When ordered SrHf0.5Ti0.5O3 in #38 (+1.5% shear deformation between [001] and [100]) is calculated with r2SCAN, the electron band mass is 1.95 m₀.

When Li2CuO2 in #71 is calculated with WC (remark: doubtful: a missing or small moment may come from starting with too little spin, or none), the magnetic moment per atom is 0.00 μB per atom. Experimentally, it has a saturation moment per atom of 0.198 μB (single crystal, in a saturating field, 1.45 K, pulsed-field magnetization to 60 T).

We ran PBE on an ultrathin sheet of HfTeSe2 (in the unit cell of HfTeS2) and found that its nearest-neighbor distance averaged over all atoms is 2.666 angstrom, its vertical distance between the top and bottom atoms is 7.147 angstrom and its average distance from the Se site to its 4 nearest neighbors is 2.715 angstrom.

We ran r2SCAN on chalcopyrite CuGaSe2 in #122 (under 1 GPa) and found that its calculated minimum vertical band gap is 0.629 eV. Measurements on CuGaSe2 (chalcopyrite, I-42d) at ambient pressure find a band gap of 1.68 eV (300 K).

We ran PBE on Ta2TiC3 in #71 (-0.5% equibiaxial strain in (010)) and found that its calculated energy gap is 0.00 eV.

When KF in #225 (uniaxial strain ε = +1% along [001]) is calculated with PBE+D3(BJ), the energy relative to the unstrained structure is 0.373 meV/atom and the uniaxial stress (tension positive) is 0.616 GPa.

We ran PBEsol on cubic LaAlO3 in Pm-3m (+1.6% biaxial strain in the (001) plane) (remark: doubtful) and found that its harmonic average of the effective mass of holes over crystal directions is 0.891 m₀.

When Ca2LaTaO6 in #25 is calculated with PBEsol, the volume per atom is 16.9 Å^3/atom.